First-principles data

We ran r2SCAN+rVV10 on orthorhombic Au1 O2 Rb1 (Cmcm) and found that its mean atomic volume is 20.6 Å3/atom. In the lab, Au1 O2 Rb1 (Cmcm) shows a volume of 20.89 Å³/atom (diffraction). We ran HSEsol on monoclinic B1 Be2 P1 S6 (C2) and found that its mean atomic volume is 15.9 Å3/atom. We ran r2SCAN+rVV10 on monoclinic Cr5 Cu2 Se8 (Pm) and found that its mean atomic volume is 19.2 Å3/atom. We ran r2SCAN meta-GGA on cubic Mg2 P1 Pd1 (Fm-3m) and found that its mean atomic volume is 16.4 Å3/atom. We ran r2SCAN meta-GGA on Fe5Be2P (I4/mmm) and found that its mean atomic volume is 10.5 Å3/atom. We ran r2SCAN meta-GGA on cubic Mn3 Pt5 (Im-3m) and found that its mean atomic volume is 14.9 Å3/atom. We ran r2SCAN+U on Ruddlesden–Popper La4Co3O10 (P21/c) and found that its mean atomic volume is 12.4 Å3/atom. When Fe2Hf3Ta2O13 (P1) is calculated with GGA-PBE, the mean atomic volume is 13.6 Å3/atom.